Simulation summary

[r2SCAN] HfV₂ (P6₃/mmc): average volume per atom = 17 Å^3/atom [lab value: HfV2 (Fd-3m): volume = 16.87 Å³/atom (diffraction)]
[r2SCAN] Cu₁₁Hg₆ZnSn₅BTe₂₄ (P1): modulus of rigidity = 21 GPa, Young's modulus of elasticity = 55 GPa
[HSE06] HgCrO4 (Pmn21): calculated minimum direct band gap = 3.58 eV
[r2SCAN] monoclinic BaBiO3 (C2/m), (201) surface: surface energy σ = 0.6 J m-2